[PBE0] Ga2AsSb in P3m1: calculated largest eigenvalue gap in the neighborhood of the Fermi level = 0.922 eV, calculated energy separation between the highest filled and lowest empty states = 0.922 eV [observed: GaAs0.5Sb0.5 (alloy, F-43m): band gap = 0.81 eV]
[DFT (r2SCAN)] hexagonal ordered Al₀.₅InGa₀.₅O₃ in P6̄m2, substitutional tin impurity at the indium site, 1 out of 6: calculated largest eigenvalue gap in the neighborhood of the Fermi level = 2.252 eV, calculated energy separation between the highest filled and lowest empty states = 0.000 eV
[DFT (LDA)] monoclinic Li₃PSeS₃ in Cm, substitutional chlorine impurity at the selenium site, 1 out of 8: calculated largest eigenvalue gap in the neighborhood of the Fermi level = 1.061 eV, calculated energy separation between the highest filled and lowest empty states = 0.454 eV
[PBEsol0] tetragonal ordered Sn₀.₅Ge₀.₅O in P4/nmm, neutral antisite tin on the germanium sublattice, calculated in a cell of 32 atoms: calculated largest eigenvalue gap in the neighborhood of the Fermi level = 1.921 eV, calculated energy separation between the highest filled and lowest empty states = 1.921 eV
[hybrid DFT (HSE06)] trigonal ZrSiC₂ in P3m1: calculated largest eigenvalue gap in the neighborhood of the Fermi level = 1.863 eV, calculated energy separation between the highest filled and lowest empty states = 1.863 eV
[HSE06@PBE] monoclinic ordered Mg₀.₂₅Cd₀.₅Zn₀.₂₅O in Pm: calculated largest eigenvalue gap in the neighborhood of the Fermi level = 1.999 eV, calculated energy separation between the highest filled and lowest empty states = 1.999 eV
[DFT (PBEsol)] ferroelectric sodium nitrite, neutral missing oxygen atom, calculated in a cell of 32 atoms: calculated largest eigenvalue gap in the neighborhood of the Fermi level = 1.749 eV, calculated energy separation between the highest filled and lowest empty states = 0.481 eV [observed: undoped NaNO2 (Imm2): optical gap = 3.22 eV (77 K, optical absorption onset)]
[DFT (PBE)] rhombohedral AlBN₂ in R3m, neutral missing nitrogen atom (next to 1 B), calculated in a cell of 28 atoms: calculated largest eigenvalue gap in the neighborhood of the Fermi level = 2.552 eV, calculated energy separation between the highest filled and lowest empty states = 0.127 eV
[HSE06@PBE] trigonal ordered MgS₀.₂₅Te₀.₇₅ in P3m1: calculated largest eigenvalue gap in the neighborhood of the Fermi level = 2.588 eV, calculated energy separation between the highest filled and lowest empty states = 2.588 eV
[DFT (LDA)] rhombohedral ordered In₀.₅Ga₀.₅AlO₃ in R3, neutral antisite indium on the aluminum sublattice (site 2 of 2), calculated in a cell of 40 atoms: calculated largest eigenvalue gap in the neighborhood of the Fermi level = 2.968 eV, calculated energy separation between the highest filled and lowest empty states = 2.968 eV
[hybrid DFT (HSE06)] cadmium iodide, ultrathin sheet, biaxial strain ε∥ = +1%: calculated largest eigenvalue gap in the neighborhood of the Fermi level = 3.562 eV, calculated energy separation between the highest filled and lowest empty states = 3.562 eV
[DFT (PBE)] tetragonal copper gallium iodide (CuGaI₄) in I4̄, substitutional cadmium impurity at the copper site, 1 out of 5: calculated largest eigenvalue gap in the neighborhood of the Fermi level = 1.418 eV, calculated energy separation between the highest filled and lowest empty states = 0.000 eV